Calculated properties

Hg2TeS in R-3m by DFT (PBE) → E_form 0.04 eV atom⁻¹
ordered TiS1.75Se0.25 in R3m by DFT (PBE) (remark: doubtful) → arithmetic mean of the Voigt and Reuss shear moduli 26.41 GPa, Hill-averaged Young's modulus 65.89 GPa, c11 82.10 GPa, c12 26.30 GPa, c13 20.83 GPa, c33 91.36 GPa
Sn3N4 in I-43d by DFT (PBEsol) → density ρ 6.680 g/cm³, ⟨d_NN⟩ 2.058 Å, length of lattice vector a 7.428 Å, mean bond length between the Sn site and its 4 nearest neighbours 2.058 Å; vs experiment: Sn3N4 (γ, spinel, Fd-3m): density = 7.42 g/cm³
8H-carborundum, biaxial ε_∥ = +0.8%, (0001) plane by GFN1-xTB (tight binding) → m_e* 0.55 m_e; vs experiment: unstrained SiC (phase not stated): electron mass = 0.6 m_e
Zr4WC5 in R-3m by DFT (PBEsol) → atomic volume 12.1 Å^3/atom
Li2CuF4 in P2_1/c by DFT (PBE) → largest local magnetic moment (spin contribution) 0.687 μ_B
ordered In0.25Ga0.25Al0.5N in Cm, uniaxial [010] strain of -2.4% by DFT (PBEsol) → strain energy per atom 5.780 meV atom⁻¹, uniaxial stress (tension positive) -6.469 GPa
ScOBiS2 in P4/nmm by DFT (PBE) → direction-averaged hole mass m_h (harmonic mean) 0.169 m_e
aluminium nitride, biaxial ε_∥ = +0.75%, (0001) plane by DFT-LDA → strain energy per atom 1.644 meV atom⁻¹, average in-plane normal stress (+ tensile, − compressive) 3.417 GPa
Mg3RhFeO6 in C2/c by PBE+U → atomic volume 11.3 Å^3/atom
ZrSnS2Se2 in P3m1, uniaxial [1-100] strain of +2% by PET-MAD-S 1.6+D3(BJ) (machine-learned potential) → atomic volume 24.5 Å^3/atom
GaBAs2 in R3m, biaxial ε_∥ = +1%, (10-10) plane by DFT (PBEsol) (remark: without LO-TO splitting) → highest phonon wavenumber at q = 0 (without LO–TO splitting) 626 1/cm
Hf2ZrN2 in R-3m, +1.2% biaxial strain in the (10-10) plane by DFT (PBE) → atomic volume 14.4 Å^3/atom
ZnSiO3 in R3m by r2SCAN+D3(BJ) → length of lattice vector a 2.890 Å, c-axis lattice parameter 21.18 Å, density ρ 4.601 g/cm³, ⟨d_NN⟩ 1.838 Å; vs experiment: ZnSiO3 (amorphous): density = 3.86 g/cm³ (glass)
Zn4HfSiO8 in I-4 by SevenNet-l3i5+D3(BJ) (machine-learned potential) → arithmetic mean of the Voigt and Reuss shear moduli 28.57 GPa, Hill-averaged Young's modulus 79.13 GPa, c11 131.9 GPa, c12 105.4 GPa, c13 101.9 GPa, c33 150.7 GPa
Zr3MoN4 in Cmmm by DFT (PBEsol) (remark: without LO-TO splitting) → highest phonon wavenumber at q = 0 (without LO–TO splitting) 552 1/cm
NaYVO4 in I4mm by PET-OMat-S (machine-learned potential) → lowest zone-centre optic mode frequency (negative when imaginary) -82.76 1/cm
RbCuTiN2 in P-4m2 by HSE06 hybrid DFT → calculated lowest direct band-gap energy E_dir 2.262 eV
Mg3FeTe4 in P-4m2 by revPBE → N(E) within ~0.4 eV of E_F 0.339 states/eV per atom, largest local magnetic moment (spin contribution) 2.967 μ_B
YIn2GaO6 in R3, on the lattice of BiIn2GaO6 by DFT (PBE) → c33 178.5 GPa, c44 48.29 GPa
ordered W0.5Mo0.5S1.75Te0.25 in P3m1 by GFN1-xTB (tight binding) → lowest zone-centre optic mode frequency (negative when imaginary) 15.57 1/cm
AgCuPtSn in F-43m by MACE-MPA-0 (machine-learned potential) → atomic volume 16.9 Å^3/atom
ordered Sr0.5Ca0.5RuO3 in I-42m by DFT (PBEsol) → N(E) within ~0.2 eV of E_F 0.584 states/eV per atom, degree of spin polarisation around E_F -25.69 %, largest local magnetic moment (spin contribution) 1.144 μ_B
ordered Ta0.5Nb0.5P in P-6m2 by optB88-vdW → calculated E_gap 0.00 eV
TaVO5 in P2_1/m, under an applied pressure of 3 GPa by PET-OMat-S (machine-learned potential) → atomic volume 13.1 Å^3/atom; vs experiment: TaVO5 (Pnma) at ambient pressure: volume = 16.19 Å³/atom (diffraction)
w-boron nitride in P6_3mc, uniaxial [0001] strain of +2% by non-SCC DFTB (tight binding) → strain energy per atom 5.037 meV atom⁻¹, uniaxial stress (tension positive) 12.09 GPa
MgGeZnO3 in P3m1 by HSE03 → calculated E_gap 1.15 eV
ilmenite-type lithium metaniobate in R-3, biaxial ε_∥ = +2.4%, (0001) plane by PET-OMat-S (machine-learned potential) → atomic volume 12.1 Å^3/atom; vs experiment: unstrained LiNbO3 (R-3): volume = 11.26 Å³/atom (diffraction)
cotunnite-type plumbous bromide in Pnma by HSE06 hybrid DFT → calculated lowest direct band-gap energy E_dir 4.188 eV; vs experiment: optical gap = 3.97 eV (8 K, polarized reflectance)
ordered MgSn0.5Ge0.5O3 in R3 by PW91 → calculated E_gap 3.26 eV
marcasite FeS2 in Pnnm, +2% biaxial strain in the (001) plane, other dimensions held by DFT-LDA → strain energy per atom 13.29 meV atom⁻¹, average in-plane normal stress (+ tensile, − compressive) 8.136 GPa
Sr2Zn3O5 in Immm, under an applied pressure of 4 GPa by DFT (PBE) → length of lattice vector a 3.346 Å, unit cell dimension b 4.219 Å, c-axis lattice parameter 18.43 Å, density ρ 5.763 g/cm³, ⟨d_NN⟩ 2.123 Å, mean bond length between the Sr site and its 8 nearest neighbours 2.663 Å